Calculated properties

r²SCAN gives Zr6Co16Ge7 (space group Fm-3m) a volume of 13.4 Å³/atom.
r²SCAN predicts that monoclinic K5Ni2O6 (space group Cm, No. 8) has a volume of 18.1 Å³/atom.
r²SCAN gives monoclinic Li4Pt3O8 (space group C2/m, No. 12) a volume of 10.3 Å³/atom.
r²SCAN gives Lu6MnSb2 (space group P-62m) a volume of 25.6 Å³/atom.
r²SCAN predicts that stibivanite (VSb2O5) (space group C2/c, No. 15) has a volume of 15.1 Å³/atom. As measured, it has a volume of 14.76 Å³/atom (diffraction).
r²SCAN predicts that KBaBiWO6 (space group F-43m) has a volume of 15.3 Å³/atom.
GGA-PBE gives tetragonal Tl4GeTe3 (space group I4/mcm, No. 140) a volume of 32.0 Å³/atom.
HSEsol predicts that hexagonal BaAuAs (space group P63/mmc, No. 194) has a volume of 26.5 Å³/atom.
r²SCAN gives rhombohedral cobalt metastannate (space group R3c, No. 161) a volume of 11.2 Å³/atom.
r²SCAN gives tetragonal CsAuF2 (space group I4/mcm, No. 140) a volume of 23.2 Å³/atom.
HSE gives cubic gallium monophosphide (space group I-43d, No. 220) a volume of 19.7 Å³/atom. In experiments on GaP (F-43m), the volume is 20.24 Å³/atom (diffraction).
r²SCAN predicts that tetragonal LaIr2Sb2 (space group P4/nmm, No. 129) has a volume of 21.9 Å³/atom.
r²SCAN predicts that NiCuHg4 (space group P4/mmm) has a volume of 19.9 Å³/atom.
HSE predicts that tetragonal CaAg2O2 (space group P41212, No. 92) has a volume of 17.5 Å³/atom.
r²SCAN predicts that CuCl2 (space group C2/c) has a volume of 22.2 Å³/atom. Experimentally, CuCl2 (C2/m) has a volume of 21.92 Å³/atom (diffraction).
HSE predicts that K3NaF4 (space group Pm-3m) has a volume of 18.0 Å³/atom.
GGA-PBE predicts that triclinic thallium antimony disulfide has a volume of 29.5 Å³/atom. Experimentally, it has a volume of 26.66 Å³/atom (diffraction).
GGA-PBE predicts that tetragonal BaSi3 (space group I4/mmm, No. 139) has a volume of 22.1 Å³/atom.
r2SCAN+rVV10 gives hexagonal Cs2K2AuSb (space group P-6m2, No. 187) a volume of 39.7 Å³/atom.
r²SCAN predicts that rhombohedral SrTi(BO3)2 (space group R-3, No. 148) has a volume of 11.3 Å³/atom.
r²SCAN gives rhombohedral Gd7Pt6Bi7 (space group R3, No. 146) a volume of 26.4 Å³/atom.
r²SCAN gives monoclinic copper dinitrate (space group P21/c, No. 14) a volume of 14.6 Å³/atom. When Cu(NO3)2 (Pmn21) is measured, the volume is 12.92 Å³/atom (diffraction).
r²SCAN gives MgPdPtCu (space group F-43m) a volume of 14.2 Å³/atom.
r2SCAN+U predicts that Al3CrO6 (space group R-3) has a volume of 8.8 Å³/atom.